We ran BEEF-vdW on D019 Ir3W and found that its volume is 14.8 Å3/atom. Measurements on it find a volume of 14.35 Å³/atom (diffraction).
When MgCdS2 [I-42d] is calculated with PET-OMAD-S (machine-learned potential), the volume is 23.6 Å3/atom.
We ran r2SCAN on RhCo5 [P4/mmm] (on the lattice of RhCu5) and found that its magnetization M is 1.74 μ_B/atom.
When ordered In0.25Ga0.25Al0.5N [P-42m, #111] (+0.8% isotropic strain within the (110) plane) is calculated with PBEsol, the volume is 12.0 Å3/atom.